DFT results

| compound | space group | method | remark | result | observed |
|---|---|---|---|---|---|
| monoclinic Ga2In2AsSb3 | Pm | HISS | - | volume 29.6 Å³/atom | - |
| K2NaN9 | C2/m | PBEsol | - | density 1.740 g/cm³; mean distance to the nearest neighbour 1.564 Å; lattice constant a 6.903 Å; lattice constant b 12.00 Å; lattice constant c 5.716 Å; β of the conventional cell 113.7 ° | - |
| Ti3Ru | Immm | r2SCAN | - | lattice constant a 3.099 Å; lattice constant b 4.483 Å; lattice constant c 9.025 Å; density 6.482 g/cm³; mean distance to the nearest neighbour 2.613 Å | - |
| post-aragonite strontium carbonate | Pmmn | PBEsol | without LO-TO splitting | highest zone-center phonon 1471 cm-1 | SrCO3 (Pnma): highest zone-centre phonon 1546 cm⁻¹ (298 K, Raman spectroscopy) |